DFT results

| Formula | Symmetry | System | Functional | Remark | Result | lab value |
|---|---|---|---|---|---|---|
| Ag8Al3 | C2/m | neutral Al-on-Ag antisite (site 3 of 4), 33-atom cell, Al-rich | MS1 | doubtful: it includes the strain energy of another functional's geometry | defect formation energy -0.24 eV | - |
| orthorhombic Ca₂MgS₃ | Immm, no. 71 | (100)-oriented surface, t_film = 11.6 Å | r2SCAN | - | ionization potential 4.77 eV | - |
| rhombohedral ScInSe₂ | R3m, no. 160 | - | LDA | doubtful: it includes the strain energy of another functional's geometry | energy of formation -1.15 eV per atom | - |
| Mn2Co5RhAl8 | I4/mmm | - | MACE-MPA-0 (machine-learned potential) | - | transverse speed of sound in a polycrystal 3.870 km/s; elastic Debye temperature 554.8 K | - |
| PtCuAl | P-3m1 | (11-20) surface, 4.2 Å film | rev-vdW-DF2 | - | work function 4.87 eV | - |
| trigonal InGa₃P₃Sb | P3m1, no. 156 | (112̄0)-oriented surface, t_film = 6.0 Å | r2SCAN | - | calculated smallest direct gap 0.934 eV | - |
| tetragonal Cs₂OsO₄ | I4̄2m, no. 121 | - | HSE06 | - | calculated band gap 2.55 eV | - |
| Mn₂Bi₃ | - | (0001) thin film, approx. thickness 9 Å, Cr instead of the outermost Mn | PBEsol | - | net moment 1.34 μB per atom | - |
| trigonal Cu₂SnBi | P3̄m1, no. 164 | (101̄0)-oriented surface, t_film = 11.0 Å | r2SCAN | - | density of states within about 0.2 eV of the Fermi level 0.301 states/eV per atom | - |
| rhombohedral Sc₈SiAs₃Te₄ | R3̄m, no. 166 | chlorine-on-tellurium substitution (site 1 of 2), 1 in every 8 substituted | r2SCAN | - | lattice constant a 7.944 Å; lattice constant c 20.03 Å; mean distance from the doped site to its 6 nearest neighbours 3.043 Å; change in volume per atom -0.717 % | - |
| orthorhombic CuSiO₃ (copper metasilicate) | Pmma, no. 51 | aluminum-on-silicon substitution, 25% Al doping | TPSSh | not the ground state | calculated widest gap near the Fermi level 1.597 eV; calculated gap between filled and empty levels 0.000 eV; net spin moment of the cell 3 μB; largest spin moment on one atom 0.571 μB | undoped CuSiO3 (dehydrated dioptase, R-3): band gap 3.52 eV (powder, 300 K, UV-VIS reflectance) |
| Hf₂SiAsTe₂ | - | neutral missing silicon atom in a sheet, periodic cell with 54 atoms | r2SCAN | - | height between the outermost atoms 6.912 Å; mean outward shift of the defect site's first shell of neighbours -0.006 Å; largest shift of a host atom 0.117 Å | - |
| tetragonal Nb₅W₄Al | P4/mmm, no. 123 | (101)-oriented surface, t_film = 12.7 Å | PBEsol | - | surface energy 3.27 J/m² | - |
| rhombohedral KBiTe₂ | R3̄m, no. 166 | (112̄0)-oriented surface, t_film = 6.8 Å | MACE-MPA-0 (machine-learned potential) | - | surface energy 0.40 J/m² | - |
| Zr4NiSn | P4/mcc | Pb substituting for Sn, 1 in 4 | mBEEF | doubtful: it includes the strain energy of another functional's geometry | substitution energy 0.73 eV | - |
| monoclinic WAs₂ (tungsten diarsenide) | C2/m, no. 12 | iridium-on-tungsten substitution, 1 in every 12 substituted | HISS | - | density of states within about 0.4 eV of the Fermi level 0.249 states/eV per atom | - |